Cu2La2Ba2Se3S3 [Pm], (001) plane strained biaxially by +4.5% by SCAN => calculated lowest direct bandgap 1.329 eV
HgCsNO3Cl2 [P63/mmc], (10-10) plane strained biaxially by -0.5% by HSE12s => calculated lowest direct bandgap 5.268 eV; vs measured: unstrained HgCsNO3Cl2 (P63/mmc): band gap = 3.1 eV
C11H17NO3 [P1] by HISS => calculated lowest direct bandgap 6.357 eV
C4H3N3 [Pc] by RS-DDH => calculated lowest direct bandgap 7.189 eV
Zr7HfN8O4 [Imm2] by hybrid DFT (HSE06) => calculated lowest direct bandgap 2.737 eV
ordered AlTe0.5Se0.5 [P63mc] by SOGGA11-X => calculated lowest direct bandgap 3.932 eV
α-AgSbS2 [C2/c], (100) plane strained biaxially by +1.2% by r²SCAN+rVV10 => calculated lowest direct bandgap 1.717 eV; vs measured: unstrained AgSbS2 (miargyrite, C2/c): band gap = 1.7 eV
ilmenite-type ZnSiO3 by hybrid DFT (HSE06) => calculated lowest direct bandgap 6.139 eV, mh* (harmonic average over directions) 1.896 mₑ
MgLa2ZrO6 [R-3], +1% biaxial strain in the (0001) plane by hybrid DFT (HSE06) => calculated lowest direct bandgap 5.985 eV, median optical transition energy 10.19 eV, E_strained − E_unstrained 2.675 meV atom⁻¹, mean in-plane stress σ∥ (positive = tensile) 3.542 GPa
VCsCl6 [F-43m] by evGW@r²SCAN => calculated lowest direct bandgap 4.978 eV
CH6N4O4 [P21/c], 8 GPa by rVV10 => calculated lowest direct bandgap 1.631 eV
SnZrHf2S8 [P1], 0.5 GPa by r²SCANh => calculated lowest direct bandgap 1.666 eV
ScHI2 [R3m] by rVV10 => calculated lowest direct bandgap 2.264 eV
PbInScCl6 [P312], in the unit cell of ScInPbBr6 by hybrid DFT (HSE06) => calculated lowest direct bandgap 4.639 eV
AgCaTeBr [R-3m] by HSE06+D3 => calculated lowest direct bandgap 2.593 eV, mh* (harmonic average over directions) 0.519 mₑ
SnSc2MgO6 [R3] by QSGW => calculated lowest direct bandgap 6.943 eV
CdMg2S2Te [Cmc21] by DFT (PBEsol) => calculated lowest direct bandgap 2.126 eV
C5H7N11O6 [P-1], 3 GPa by HSE06+D3(BJ) (remark: doubtful: the cell isn't fully relaxed) => calculated lowest direct bandgap 3.024 eV
CsK2TlCl4 [P2/m], +0.5% biaxial strain in the (010) plane by hybrid DFT (HSE06) => calculated lowest direct bandgap 5.016 eV, median optical transition energy 10.02 eV
C8H26Al2N4 [P-1] by hybrid DFT (HSE06) => calculated lowest direct bandgap 5.136 eV, mh* (harmonic average over directions) 2.817 mₑ
CuNa2Cl3 [I4/mmm] by DFT-LDA => calculated lowest direct bandgap 1.698 eV
ordered HfS1.5Se0.5 [Cm] by CAM-B3LYP => calculated lowest direct bandgap 4.527 eV
wurtzstannite SnZnCu2S4, 4 GPa by hybrid DFT (HSE06) => calculated lowest direct bandgap 1.534 eV, median optical transition energy 6.780 eV
CuCN [P6mm], in the unit cell of AuCN by DFT-LDA => calculated lowest direct bandgap 3.202 eV
WMoS3Te, sheet, +1.6% biaxial strain in its plane by WC => calculated lowest direct bandgap 1.299 eV
C4H6O2S2 [P-1], 1.5 GPa by r²SCAN+D3(BJ) => calculated lowest direct bandgap 2.732 eV
cubic ZrCs2I6, in the unit cell of Cs2UI6 by DFT (r2SCAN) => calculated lowest direct bandgap 2.177 eV
4H-ZnS, +1% biaxial strain in (11-20), no Poisson relaxation by hybrid DFT (HSE06) => calculated lowest direct bandgap 3.239 eV, median optical transition energy 7.613 eV, mean in-plane stress σ∥ (positive = tensile) 1.650 GPa; vs measured: unstrained ZnS (4H, P63mc): band gap = 3.85 eV
magnesite (MgCO3) by PBE0@PBE => calculated lowest direct bandgap 8.464 eV
ordered RuSi0.75Ge0.25 [R3], +2.4% axial strain in the [1-100] direction by hybrid DFT (HSE06) => calculated lowest direct bandgap 0.788 eV, E_strained − E_unstrained 7.247 meV atom⁻¹, tension-positive uniaxial stress 7.220 GPa
C10H6As4S4 [Fmmm] by HSE06+D3(BJ) => calculated lowest direct bandgap 0.540 eV
C2H9N4O4P [Cc], at 3 GPa by SCAN+rVV10 => calculated lowest direct bandgap 5.445 eV